Formula & Symmetry & Case & Method & Remark & Result & expt. \\
\hline
cubic Zn₃AsSb & No. 221 & - & SevenNet-0 (machine-learned potential) & - & lowest optical phonon at the zone centre (negative if imaginary) -125.9 cm⁻¹ & - \\
Cu2ZnSnS4 & I-42m & +1.6% uniaxial strain along [001] & LDA & - & energy relative to the unstrained cell 0.999 meV/atom; uniaxial stress, positive in tension 1.041 GPa & - \\
orthorhombic CdHgSeTe & No. 25 & - & Stillinger-Weber (force field) & without LO-TO splitting & highest zone-center phonon frequency 232 cm⁻¹ & - \\
Sn2S3Se & - & sheet & rSCAN & doubtful & electron affinity 5.18 eV & - \\
YInAlN3 & P-3m1 & P-3m1 order with 0% unlike pairs & PET-OMAD-S (machine-learned potential) & - & formation energy -0.87 eV per atom & - \\
monoclinic VMoSi₄ & No. 12 & - & r²SCAN & - & density of states within about 0.2 eV of the Fermi level 0.333 states/eV per atom & - \\
K2SeBr6 & Fm-3m & - & LDA & - & calculated smallest direct gap 1.729 eV & - \\
In₄Te₂SeS & - & two-dimensional (2D) nanosheet & r²SCAN & doubtful & electron affinity 4.03 eV & - \\
In2AlN3 & Immm & - & optB88-vdW & - & hole mass (harmonic mean over directions) 0.543 m_e & - \\
2H delafossite AgAlO₂ & - & ε_biax = +1.5% in the (0001) plane & GW (G₀W₀@PBEsol) & - & calculated smallest direct gap 4.112 eV & - \\
orthorhombic Sc₂AlN₃ & No. 71 & - & PBE & - & hole mass (harmonic mean over directions) 0.391 m_e & - \\
trigonal ordered CdS₀.₅Se₀.₅ & No. 156 & - & HSE06 & - & calculated smallest direct gap 1.793 eV & - \\
orthorhombic PdIr₃GeSi & No. 51 & - & PBE & - & volume 14.6 Å³ per atom & - \\
monoclinic Fe₃CoB₄ & No. 6 & under uniaxial strain of +2% in the [001] direction & r²SCAN & - & density of states within about 0.2 eV of the Fermi level 0.568 states/eV per atom; spin polarisation near the Fermi level -30.49 %; largest spin moment on one atom 2.106 μB; energy relative to the unstrained cell 2.846 meV/atom; uniaxial stress, positive in tension 5.834 GPa & - \\
HfTiZr2Se8 & I-42m & - & PBE & - & density 6.010 g/cm³; mean distance to the nearest neighbour 2.586 Å; lattice constant a 6.527 Å; lattice constant c 13.50 Å; mean distance from the Se site to its first shell of neighbours 2.645 Å & - \\
monoclinic NbCrFe & No. 8 & - & PBE & - & formation energy -0.07 eV per atom & - \\
MoRu & P-6m2 & -3.6% biaxial strain in the (0001) plane, other dimensions held & rev-vdW-DF2 & - & density of states within about 0.2 eV of the Fermi level 0.764 states/eV per atom; mean Fermi velocity 6.091 10⁵ m/s & - \\
trigonal MgCdNF & No. 156 & - & MACE-MPA-0 (machine-learned potential) & without LO-TO splitting & highest zone-center phonon frequency 542 cm⁻¹ & - \\
trigonal ordered Ga₀.₅Al₀.₅P & No. 156 & pressure: 2 GPa & PBEsol & - & change in volume -2.183 % & - \\
alpha-quartz GeO₂ & - & - & MACE-MPA-0 (machine-learned potential) & - & volume 14.4 Å³ per atom & volume 13.54 Å³/atom (298 K, diffraction) \\
orthorhombic AgBF₄ & No. 63 & - & PBEsol & - & shear modulus (Hill average) 6.65 GPa; Young's modulus (Hill average) 18.63 GPa; Poisson's ratio (Hill average) 0.402; longitudinal speed of sound in a polycrystal 3.187 km/s; transverse speed of sound in a polycrystal 1.290 km/s & - \\
h-BN & - & ε_biax = -1.5% in the (0001) plane & rev-vdW-DF2 & - & mean electron effective mass 0.52 electron masses & - \\
ScBiAl2O6 & I-42m & on the lattice of ScLuAl2O6 & LDA & - & mean distance to the nearest neighbour 1.916 Å; mean distance from the Bi site to its 8 nearest neighbours 2.451 Å & - \\
tetragonal ordered Cd₀.₅Hg₀.₅S & No. 115 & - & LDA & - & shear modulus (Hill average) 16.91 GPa; Young's modulus (Hill average) 46.66 GPa; elastic constant C11 93.99 GPa; elastic constant C12 42.22 GPa; elastic constant C13 58.20 GPa; elastic constant C33 76.03 GPa & - \\
tetragonal ordered Ta₀.₅Nb₀.₅Te₄ & No. 89 & - & PBE & - & volume 30.2 Å³ per atom & - \\
rhombohedral NaLiNb₂O₆ & No. 146 & - & MACE-MPA-0 (machine-learned potential) & - & volume 12.0 Å³ per atom & - \\
rhombohedral Ba₃Mn₂O₆ & No. 167 & - & PBE+U & - & net magnetic moment 0.18 μB per atom & - \\
Ti₄N₄Cl₃Br & - & two-dimensional (2D) nanosheet & PBE & - & calculated smallest direct gap 0.568 eV & - \\
monoclinic ordered CoGe₀.₅Si₀.₅ & No. 4 & - & PBE & - & shortest distance from Si to its first shell of neighbours 2.320 Å; longest distance from Si to its first shell of neighbours 2.845 Å & - \\
WSSe & - & two-dimensional (2D) nanosheet, uniaxial strain ε_xx = +2%, x ∥ shortest lattice vector & WC & doubtful & hole mass (harmonic mean over directions) 0.403 m_e & - \\
monoclinic ordered Si₀.₅Ge₂.₅N₄ & No. 6 & ε_biax = -1.5% in the (001) plane & r²SCAN & - & energy relative to the unstrained cell 7.125 meV/atom; mean in-plane stress, positive in tension -6.098 GPa & - \\
cubic Co₃Au & No. 221 & under uniaxial strain of +4.5% in the [111] direction & PBE & - & calculated band gap 0.00 eV & - \\